Simulation summary

formula  symmetry  case  theory  theoretical energy gap [eV]  lab value
zinc-blende ZnS  F-43m  (110) surface, 5.7 Å film  GLLB-SC  4.20  bulk ZnS (β, F-43m): band gap 3.6 eV (0 K)
antiferrodistortive strontium titanium oxide  -  -  HSE03  3.20  band gap 3.22 eV (perovskite, single crystal, 8 K, photoluminescence)